[MACE-MPA-0 (machine-learned potential)] rhombohedral Mn₂Te₃ (space group R3̄c, #167), -1.6% biaxial strain in the (0001) plane: energy relative to the unstrained cell = 2.305 meV/atom, mean in-plane stress, positive in tension = -0.913 GPa
[DFT-r2SCAN] trigonal TaSi₅C₆ (space group P3m1, #156), -0.8% biaxial strain in the (11-20) plane: volume = 10.8 Å³/atom
[rSCAN] tetragonal TiCuSrO₄ (space group I4mm, #107): calculated band gap = 0.00 eV
[PET-OMat-S (machine-learned potential)] cubic tantalum carbide, -3% biaxial strain in the (001) plane: lowest optical phonon at the zone centre (negative if imaginary) = 443.4 cm⁻¹
[DFT-r2SCAN] tetragonal NiCo₇Fe₈ (space group P4/mmm, #123): net magnetic moment = 2.35 μB/atom
[DFT-PBEsol] triclinic NbNaOH₃ (space group P1̄, #2): density of states within about 0.4 eV of the Fermi level = 0.173 states/eV per atom
[DFT-PBEsol] tetragonal Ru₂TaTi (space group P4/mmm, #123), +4.5% shear strain between [100] and [001]: mean distance to the nearest neighbour = 2.620 Å, shortest distance from Ru to its first shell of neighbours = 2.603 Å, longest distance from Ru to its first shell of neighbours = 3.265 Å
[PET-OMat-S (machine-learned potential)] tetragonal NiPtFeTa (space group P4mm, #99): elastic constant C44 = 115.2 GPa, Poisson's ratio (Hill average) = 0.325, longitudinal speed of sound in a polycrystal = 4.521 km/s, transverse speed of sound in a polycrystal = 2.304 km/s, elastic Debye temperature = 318.0 K
[DFT-PBE] fcc copper: density of states within about 0.2 eV of the Fermi level = 0.305 states/eV per atom, mean Fermi velocity = 10.88 10⁵ m/s, shear modulus (Hill average) = 49.66 GPa, Young's modulus (Hill average) = 133.1 GPa, elastic constant C11 = 173.1 GPa, elastic constant C12 = 121.8 GPa; vs measured: shear modulus 45.5 GPa (polycrystal, 291 K, worked, oscillation method), Young's modulus 127.8 GPa (fcc, 300 K, electromagnetic acoustic resonance), C11 168 GPa (fcc, single crystal, 298 K), C12 121 GPa (fcc, single crystal)
[DFT-PBE] monoclinic zinc metastannate (ZnSnO₃) (space group C2/m, #12), +2.4% uniaxial strain along [010] (remark: doubtful: it includes the strain energy of another functional's geometry): energy relative to the unstrained cell = -2.833 meV/atom
[DFT-r2SCAN] cubic Ga₃Ti (space group Pm3̄m, #221) (remark: doubtful): mean Fermi velocity = 6.154 10⁵ m/s
[DFT-r2SCAN] antifluorite Rb2S (space group Fm-3m): calculated smallest direct gap = 2.778 eV
[DFT-r2SCAN] hexagonal Zn₂Ca (space group P6/mmm, #191), +2% biaxial strain in the (0001) plane, other dimensions held (remark: doubtful): energy relative to the unstrained cell = 6.123 meV/atom
[DFT-PBEsol] orthorhombic potassium cuprate(III) (KCuO₂) (space group Cmcm, #63): volume = 17.3 Å³/atom; vs measured: volume 17.39 Å³/atom (diffraction)
[GFN1-xTB (tight binding)] Ge2C3 (space group R3m): volume = 11.4 Å³/atom
[DFT-PBEsol] ferroelectric lithium niobate: hole mass (harmonic mean over directions) = 1.849 m_e
[DFT-PBE] Ba3SeTe2 (space group P-6m2): calculated smallest direct gap = 2.133 eV
[Stillinger-Weber (force field)] trigonal CdHgSTe (space group P3m1, #156), -0.75% uniaxial strain along [11-20] (remark: without LO-TO splitting): highest zone-center phonon frequency = 349 cm-1
[MS2] SnSi3C2Ge2 (space group Cm): density of states within about 0.2 eV of the Fermi level = 0.225 states/eV per atom
[DFT-PBEsol] LaTi2BiO6 (space group R32): density of states within about 0.2 eV of the Fermi level = 0.405 states/eV per atom
[MACE-MPA-0 (machine-learned potential)] monoclinic Al₂GaSc₃N₆ (space group Cm, #8): formation energy = -1.38 eV/atom
[DFT-PBE] CdZnS2 (space group P-4m2): mean electron effective mass = 0.14 m_e
[SevenNet-l3i5 (machine-learned potential)] tetragonal Ti₂CaBaO₆ (space group P4mm, #99): lowest optical phonon at the zone centre (negative if imaginary) = 15.98 cm⁻¹
[PET-OMat-S (machine-learned potential)] tetragonal NiK₂O₂ (space group I4/mmm, #139), -3% biaxial strain in the (001) plane: energy relative to the unstrained cell = 6.196 meV/atom, mean in-plane stress, positive in tension = -1.707 GPa